compound & space group & case & functional & average volume per atom [Å3/atom] & measured \\
\hline
cubic PbZrO$_3$ & Pm$\bar{3}$m & - & SCAN+rVV10 & 14 & PbZrO3 (Pbam): volume 14.25 Å³/atom (300 K, diffraction) \\
CoCuAl$_6$ & P$\bar{6}$m2 & - & EAM (force field) & 17 & - \\
Ti$_3$HfSSe$_7$ & Cm & - & r²SCAN+rVV10 & 23 & - \\
HgZnSTe & R3m & - & HSE06 & 27 & - \\
Sn4SSeTe2 & Cmmm & - & PBEsol & 28 & - \\
Y$_6$ScGaN$_8$ & P2/m & +3% biaxial strain in the (001) plane & PBEsol & 14 & - \\
Cd$_2$SnSiAs$_4$ & Ama2 & - & r²SCAN & 26 & - \\
Mn3PO7 & R3m & - & PBEsol & 11 & - \\
NiGeS$_3$ & P$\bar{3}$1m & - & r²SCAN+rVV10 & 19 & - \\
Nb$_{12}$WO$_{33}$ & C2 & -0.5% biaxial strain in the (100) plane & HSE06 & 14 & - \\
Sn3Si2 & R-3m & - & r²SCAN & 29 & - \\
ScAl$_2$ & P6/mmm & - & revTPSS & 18 & - \\
SnPTe$_3$ & P$\bar{1}$ & - & r²SCAN & 32 & - \\
C$_{28}$H$_{24}$N$_2$O$_4$S$_4$ & P$\bar{1}$ & - & HSE06+D3 & 10 & volume 10.78 Å³/atom (296 K, diffraction) \\
8H-ZnS & P63mc & -1.2% biaxial strain in the (11-20) plane & Stillinger-Weber (force field) & 20 & unstrained ZnS (8-layer polytype, P63mc): volume 19.71 Å³/atom (diffraction) \\
C$_8$H$_8$Br$_4$ & P2$_1$/c & - & PET-OMat-S+D3(BJ) (machine-learned potential) & 13 & volume 13.40 Å³/atom (173 K, diffraction) \\
Hf$_2$ZrTiO$_8$ & P$\bar{4}$2m & -1% biaxial strain in the (001) plane & r²SCAN & 11 & - \\
Au$_9$InSn$_2$ & P$\bar{6}$m2 & -1.5% biaxial strain in the (0001) plane & r²SCAN & 21 & - \\
MnIrP & P$\bar{6}$2m & - & PBEsol & 13 & - \\
B$_6$NP$_5$ & Pmm2 & - & GFN1-xTB (tight binding) & 11 & - \\
MgCd2Te3 & C2 & - & r²SCAN & 31 & - \\
Hg$_2$SnGeSb$_3$P & P1 & - & PET-MAD-S 1.6 (machine-learned potential) & 31 & - \\
SiGe$_2$ & C222$_1$ & - & SevenNet-0 (machine-learned potential) & 21 & - \\
Y$_2$Ni$_3$ZnGe$_4$ & P$\bar{4}$m2 & at 16 GPa & r²SCAN & 15 & - \\